DFT results

When Ni3Co2Si10 in R-3m, No. 166 (ε_biax = +1.6% in the (0001) plane) is calculated with GFN1-xTB (tight binding), the volume per atom is 14.6 Å3/atom.

When ordered Ga0.5Al0.5Sb in P-4m2, No. 115 is calculated with GGA-PBEsol, the lowest optical phonon frequency at Γ (imaginary shown as negative) is 56.07 cm^-1.

We ran PET-OMat-S (machine-learned potential) on a two-dimensional (2D) nanosheet of WTe2 and found that its E_form is -0.09 eV per atom.

When NiSr2TeO6 in I4/m, No. 87 is calculated with HSE (remark: not the ground state), the largest single-site spin moment (m_max) is 1.730 μ_B.

When Sn4InPdY2 in P4/mmm, No. 123 (+3% uniaxial strain parallel to [110]) is calculated with GGA-PBEsol, the lattice parameter along the a axis is 4.646 angstrom, the cell length c is 8.573 angstrom, the ρ_calc is 7.848 g/cm^3, the average nearest-neighbour interatomic distance is 3.106 angstrom, the shortest Y–neighbor distance in the first coordination shell is 3.068 angstrom and the distance from yttrium to the furthest atom in its first coordination sphere is 3.351 angstrom.

When sillimanite (Al2SiO5) in Pnma (-1% uniaxial strain along [001]) is calculated with PBE+D3, the computed band gap Eg is 5.10 eV. In experiments on unstrained Al2SiO5 (Pnma), the band gap is 9.1 eV (single crystal, XPS valence edge plus core-level electron energy loss onset).

When a two-dimensional (2D) nanosheet of ZrS2 (uniaxial Δa/a0 = +1.5% at fixed transverse dimensions, with a the shortest lattice vector) is calculated with DFT-LDA, the electron affinity χ is 5.50 eV.

When AgNb in P4/mmm, No. 123 is calculated with GGA-PBEsol, the volume per atom is 16.8 Å3/atom.

When Ga2In2Se3Te in P3m1, No. 156 is calculated with HSE, the computed band gap Eg is 0.60 eV.

When LuSi in Cmcm, No. 63 is calculated with PET-OMat-S (machine-learned potential), the volume per atom is 20.3 Å3/atom.

We ran RPBE on Zn3Be3SSe5 in P3m1, No. 156 and found that its E_form is -0.68 eV per atom.

When wurtzite AlN (+2% uniaxial strain parallel to [11-20]) is calculated with r²SCAN, the mh* (harmonic average over directions) is 0.677 m0, the energy difference ΔE with respect to the unstrained lattice is 4.308 meV per atom and the applied uniaxial stress (σ > 0 for tension) is 6.677 GPa.

We ran GGA-PBE on TaScBa2O6 in P4/mmm, No. 123 (ε_biax = +0.5% in the (110) plane) and found that its energy difference ΔE with respect to the unstrained lattice is 0.531 meV per atom and its average in-plane normal stress (+ tensile, − compressive) is 1.389 GPa.

When GaAlCu2O4 in Imm2, No. 44 is calculated with GGA-PBEsol (remark: doubtful), the mh* (harmonic average over directions) is 2.210 m0.

We ran GGA-PBEsol on GaNaO2 in R-3m, No. 166 and found that its computed band gap Eg is 3.18 eV.

When ordered W0.5Mo0.5O3 in P4/mmm, No. 123 (at 5 gigapascals) is calculated with GGA-PBE, the density of electronic states g(E) within roughly 0.2 eV on either side of the Fermi level is 0.063 states/eV per atom.